AlNbO4 (#65), -1% biaxial strain parallel to (100) by r2SCAN+rVV10 => calculated band gap E_g 1.92 eV
InS (#166), [11-20]–[0001] shear strain: +3% by r2SCAN+D3(BJ) => energy relative to the unstrained structure 0.777 meV/atom, stress in shear 0.311 GPa
MgPt6Cu (#225) by SG4 => incompressibility 239 GPa
Ru3Al2Sn (#164) by GGA-PBEsol => incompressibility 215 GPa
Ga5PAs4 (#82) by DFT-LDA => elastic stiffness coefficient c13 54.30 GPa, elastic stiffness coefficient c33 121.6 GPa, elastic stiffness coefficient c44 60.91 GPa, Poisson's ratio (Hill) 0.241, empirical Vickers hardness estimate 7.249 GPa, longitudinal sound velocity v_l (polycrystalline) 5.200 km s⁻¹
ScAlF6 (#148) by GGA-PBEsol => atomic volume 13.9 A^3/atom
Nb3ZrTi2N6 (P4/mmm) by r²SCAN => ρ 7.179 g/cm^3, average nearest-neighbor distance ⟨d_NN⟩ 2.138 angstrom, lattice parameter a 3.114 angstrom, cell parameter along the c axis 13.12 angstrom, Nb-site bond length averaged over the 6 nearest neighbours 2.197 angstrom
Zn6HfO8 (Fm-3m) by r²SCAN => lowest zone-center optical phonon frequency (negative if imaginary) 46.13 cm⁻¹, mean high-frequency relative permittivity 4.526, zero-frequency electronic refractive index (directional average) 2.127, birefringence (n_e − n_o) 0.000
CaLaAsS (#160) by AM05 => atomic volume 26.3 A^3/atom
YScB4 (#191) by HSE => incompressibility 184 GPa
GdScO2 (R-3m) by SevenNet-l3i5 (machine-learned potential) => elastic stiffness coefficient c44 27.71 GPa, Poisson's ratio (Hill) 0.320, longitudinal sound velocity v_l (polycrystalline) 5.035 km s⁻¹, aggregate shear-wave velocity V_S 2.593 km s⁻¹, elastic Debye temperature θ_D 330.9 K
TaNbMoAu (#216) by GGA-PBEsol => formation energy per atom 0.05 eV per atom
AgH3N3C3O3Cl (#160) by r²SCAN => ε(0) 5.5
SrLaO4 (#8), +1.5% biaxial strain parallel to (100) by SOGGA => energy relative to the unstrained structure 1.700 meV/atom, ⟨σ_∥⟩ (tension positive) 1.247 GPa
baddeleyite-type NbNO (P21/c) by ωB97X => calculated band gap E_g 7.79 eV; vs expt.: NbNO (P21/c): band gap = 2.1 eV (film)
ZrPtGe (#216), -1.5% biaxial strain parallel to (001) by GGA-PBEsol => energy relative to the unstrained structure 6.016 meV/atom, ⟨σ_∥⟩ (tension positive) -3.181 GPa